Simulation summary

At the rev-vdW-DF2 level, B<sub>2</sub>NP (P-6m2, No. 187) shows a shear modulus (Hill average) of 43.71 GPa, a Young's modulus (Hill average) of 113.0 GPa, an elastic constant C11 of 438.1 GPa, an elastic constant C12 of 229.1 GPa, an elastic constant C13 of 0.25 GPa and an elastic constant C33 of 33.18 GPa.
At the PET-MAD-S 1.6 (machine-learned potential) level, Mg<sub>3</sub>BiH<sub>3</sub> (Pm-3m, No. 221) shows a shear modulus (Hill average) of 21.71 GPa, a Young's modulus (Hill average) of 55.26 GPa, an elastic constant C11 of 80.61 GPa, an elastic constant C12 of 20.43 GPa, an elastic constant C44 of 17.41 GPa and a Poisson's ratio (Hill average) of 0.273.
Measurements on InP (F-43m) find a shear modulus of 34.3 GPa (isotropic average of measured elastic constants). Measurements on InP (zincblende, F-43m) find a Young's modulus of 93.8 GPa (isotropic polycrystal average). According to GFN1-xTB (tight binding), rock-salt InP has a shear modulus (Hill average) of 51.16 GPa, a Young's modulus (Hill average) of 131.0 GPa, an elastic constant C11 of 260.5 GPa, an elastic constant C12 of 19.00 GPa and an elastic constant C44 of 26.28 GPa.
At the MACE-MPA-0 (machine-learned potential) level, HfP<sub>2</sub>S<sub>6</sub> (Fdd2, No. 43) shows a shear modulus (Hill average) of 4.53 GPa, a Young's modulus (Hill average) of 11.78 GPa, a Poisson's ratio (Hill average) of 0.300, a longitudinal speed of sound in a polycrystal of 2.379 km/s, a transverse speed of sound in a polycrystal of 1.271 km/s and an elastic Debye temperature of 138.4 K.
At the GGA-PBEsol level, BaAu2Se2 (I4/mmm) shows a shear modulus (Hill average) of 16.39 GPa, a Young's modulus (Hill average) of 45.50 GPa, an elastic constant C11 of 97.01 GPa, an elastic constant C12 of 50.79 GPa, an elastic constant C13 of 55.96 GPa and an elastic constant C33 of 89.14 GPa.
According to MACE-MPA-0 (machine-learned potential), antiperovskite AlCo<sub>3</sub>C has a shear modulus (Hill average) of 99.81 GPa, a Young's modulus (Hill average) of 259.6 GPa, an elastic constant C11 of 419.0 GPa, an elastic constant C12 of 116.0 GPa, an elastic constant C44 of 75.03 GPa and a Poisson's ratio (Hill average) of 0.301.
At the PET-OMat-S (machine-learned potential) level, Mg<sub>5</sub>S<sub>2</sub>Se<sub>2</sub>Te (I-4m2, No. 119) shows a shear modulus (Hill average) of 15.45 GPa, a Young's modulus (Hill average) of 41.60 GPa, an elastic constant C11 of 71.91 GPa, an elastic constant C12 of 26.23 GPa, an elastic constant C13 of 39.67 GPa and an elastic constant C33 of 52.68 GPa.
According to PET-OMat-S (machine-learned potential), TaP (P-6m2, No. 187) has a shear modulus (Hill average) of 125.0 GPa, a Young's modulus (Hill average) of 309.5 GPa, an elastic constant C11 of 288.3 GPa, an elastic constant C12 of 124.7 GPa, an elastic constant C13 of 136.0 GPa and an elastic constant C33 of 436.9 GPa.
In experiments on CdSe (P63mc), the shear modulus is 15.3 GPa, the Young's modulus is 50 GPa, the C11 is 70.46 GPa (hexagonal, single crystal, 298 K), the C12 is 46.1 GPa and the C13 is 38.9 GPa (hexagonal, single crystal, 298 K). At the PW91 level, wurtzite CdSe (P6<sub>3</sub>mc, No. 186) shows a shear modulus (Hill average) of 14.89 GPa, a Young's modulus (Hill average) of 40.31 GPa, an elastic constant C11 of 66.94 GPa, an elastic constant C12 of 38.46 GPa and an elastic constant C13 of 31.75 GPa.
According to r2SCAN+rVV10, Ba<sub>2</sub>PbTiO<sub>6</sub> (Fm-3m, No. 225) has a shear modulus (Hill average) of 92.61 GPa, a Young's modulus (Hill average) of 231.9 GPa, an elastic constant C11 of 280.3 GPa, an elastic constant C12 of 93.57 GPa and an elastic constant C44 of 92.11 GPa.
According to GFN1-xTB (tight binding), Al3Ga2P4As (R3m) has a shear modulus (Hill average) of 36.72 GPa, a Young's modulus (Hill average) of 93.17 GPa, an elastic constant C11 of 124.1 GPa, an elastic constant C12 of 43.06 GPa, an elastic constant C13 of 34.77 GPa and an elastic constant C33 of 130.6 GPa.
According to PET-MAD-S 1.6 (machine-learned potential), ThGeSe (I4/mmm, No. 139) has a shear modulus (Hill average) of 54.86 GPa, a Young's modulus (Hill average) of 136.9 GPa, an elastic constant C11 of 155.4 GPa, an elastic constant C12 of 59.88 GPa, an elastic constant C13 of 58.74 GPa and an elastic constant C33 of 149.0 GPa.
At the r²SCAN level, CdAl2Se4 (Fd-3m) shows a shear modulus (Hill average) of 28.98 GPa, a Young's modulus (Hill average) of 76.64 GPa, an elastic constant C11 of 90.45 GPa, an elastic constant C12 of 62.56 GPa and an elastic constant C44 of 47.07 GPa.
At the PET-OMat-S (machine-learned potential) level, GeSi<sub>3</sub>C<sub>3</sub>Sn (Pm, No. 6) shows a shear modulus (Hill average) of 91.13 GPa, a Young's modulus (Hill average) of 222.2 GPa, a Poisson's ratio (Hill average) of 0.219, a Vickers hardness (empirical estimate) of 13.76 GPa, a longitudinal speed of sound in a polycrystal of 7.463 km/s and a transverse speed of sound in a polycrystal of 4.477 km/s.
According to PET-OMAD-S (machine-learned potential), AlWCAs (P3m1, No. 156) has a shear modulus (Hill average) of 24.30 GPa, a Young's modulus (Hill average) of 69.08 GPa, an elastic constant C11 of 200.0 GPa, an elastic constant C12 of 175.4 GPa, an elastic constant C13 of 99.04 GPa and an elastic constant C33 of 189.8 GPa.
At the PET-OMAD-S (machine-learned potential) level, WS3 (P4/nmm) shows a shear modulus (Hill average) of 12.33 GPa, a Young's modulus (Hill average) of 31.53 GPa, an elastic constant C11 of 87.34 GPa, an elastic constant C12 of 58.84 GPa, an elastic constant C13 of 8.54 GPa and an elastic constant C33 of 10.19 GPa.